{"formula": "YCo5", "sg": "P6/mmm", "case": "-2% uniaxial strain along [11-20]", "xc": "PBEsol", "atomic volume [Å³ per atom]": 13.0, "expt.": "unstrained YCo5 (P6/mmm): volume 13.88 Å³/atom (diffraction)"}
{"formula": "monoclinic Ag8Al3Ga3", "sg": "Pm, monoclinic", "case": "Pm order with 58% unlike pairs", "xc": "PET-OMat-S (machine-learned potential)", "E − E(Pm order, 67% unlike pairs) [meV per atom]": -0.723}
{"formula": "orthorhombic Cu2ZnSiTe4", "sg": "Ama2, orthorhombic", "xc": "PBEsol", "atomic volume [Å³ per atom]": 25.9}
{"formula": "trigonal Zn2Pb3SnS6", "sg": "P3m1, trigonal", "xc": "HSE06", "remark": "doubtful: it relaxed to a cell whose proportions differ from the given one's by over 8%", "theoretical bandgap energy [eV]": 0.57}
{"formula": "monoclinic Fe3Pd4", "sg": "C2/m, monoclinic", "xc": "LDA", "DOS near E_F (about ±0.2 eV) [states/eV per atom]": 0.934, "spin polarisation of the electronic states near the Fermi level [%]": -64.42, "largest local magnetic moment (spin contribution) [μB]": 2.888}
{"formula": "4H-Ge", "sg": "P63/mmc", "case": "+4.5% shear strain between [0001] and [11-20]", "xc": "PBEsol", "ΔE vs. the undeformed cell [meV per atom]": 5.672, "shearing stress (τ) [GPa]": 1.769}
{"formula": "Cs2SnIClBr2", "sg": "Pm", "xc": "r2SCAN+rVV10", "m_h* (harmonic average over directions) [m₀]": 1.763}
{"formula": "trigonal Bi4As2Te3", "sg": "P-3m1, trigonal", "xc": "LDA", "atomic volume [Å³ per atom]": 29.7}
{"formula": "CS2", "sg": "Cmce", "case": "at 0.5 GPa", "xc": "r2SCAN+D3(BJ)", "remark": "doubtful", "cell parameter along the c axis [Å]": 9.116, "expt.": "CS2 (Cmce): a = 6.344, b = 5.524, c = 8.997 Å (single crystal, 143 K, single-crystal X-ray diffraction, on the paper's own axes)"}
{"formula": "alpha-SnO", "sg": "P4/nmm", "xc": "rVV10", "atomic volume [Å³ per atom]": 18.7, "expt.": "volume 17.48 Å³/atom (diffraction)"}
{"formula": "rhombohedral Pt2AgIn4", "sg": "R-3m, rhombohedral", "xc": "MACE-MPA-0 (machine-learned potential)", "frequency of the lowest Γ-point optical mode (negative values denote imaginary frequencies) [cm-1]": 46.78}
{"formula": "orthorhombic Mo2VReS8", "sg": "Imm2, orthorhombic", "xc": "r2SCAN+D3(BJ)", "ΔE_f [eV atom⁻¹]": -1.03}
{"formula": "rhombohedral NiAgAl5", "sg": "R3m, rhombohedral", "xc": "PBEsol", "DOS near E_F (about ±0.2 eV) [states/eV per atom]": 0.409}
{"formula": "orthorhombic In3AlP3As", "sg": "Amm2, orthorhombic", "xc": "HSE06", "theoretical E_g^dir [eV]": 1.477}
{"formula": "tetragonal UPAs", "sg": "P4/nmm, tetragonal", "xc": "PET-OMat-S (machine-learned potential)", "frequency of the lowest Γ-point optical mode (negative values denote imaginary frequencies) [cm-1]": 72.21}
{"formula": "rhombohedral Sn2Ge3SSe4", "sg": "R3m, rhombohedral", "case": "+2.4% biaxial strain in the (10-10) plane", "xc": "MACE-MPA-0 (machine-learned potential)", "ΔE vs. the undeformed cell [meV per atom]": 3.359, "mean in-plane stress σ_∥ (positive = tensile) [GPa]": 0.887}
{"formula": "Nb2V2Si4As3P", "sg": "I4mm", "xc": "r2SCAN", "theoretical density [g cm⁻³]": 6.055, "mean nearest-neighbour (NN) spacing [Å]": 2.547, "a-axis length [Å]": 4.851, "cell parameter along the c axis [Å]": 15.29, "average distance from the Nb site to its 9 nearest neighbors [Å]": 2.676}
{"formula": "cubic aluminum nitride", "sg": "F-43m, cubic", "case": "at 9 GPa", "xc": "DD-PBE0", "theoretical bandgap energy [eV]": 5.09, "expt.": "AlN (zincblende, F-43m) at ambient pressure: band gap 5.34 eV"}
{"formula": "InGeS3", "sg": "P-31m", "xc": "HSE06+D3(BJ)", "ΔE_f [eV atom⁻¹]": -0.62}
{"formula": "orthorhombic RuNiCu5Al", "sg": "Pmm2, orthorhombic", "xc": "PBEsol+DMFT", "maximum PM-phase persistent d-shell moment [μB]": 0.306, "largest instantaneous d-shell magnetic moment [μB]": 1.467, "quasiparticle mass renormalization": 1.374}
{"formula": "rhombohedral BaSrScSbO6", "sg": "R3, rhombohedral", "xc": "HSE06", "m_e* [m₀]": 0.58}
{"formula": "antiperovskite Cu4N", "xc": "r2SCAN+SOC", "DOS near E_F (about ±0.2 eV) [states/eV per atom]": 0.334}
{"formula": "rhombohedral PbB2SnO6", "sg": "R-3, rhombohedral", "xc": "TASK", "theoretical bandgap energy [eV]": 4.98}
{"formula": "Ti2CoAl5", "sg": "C2/m", "xc": "HSE06", "ΔE_f [eV atom⁻¹]": -0.18}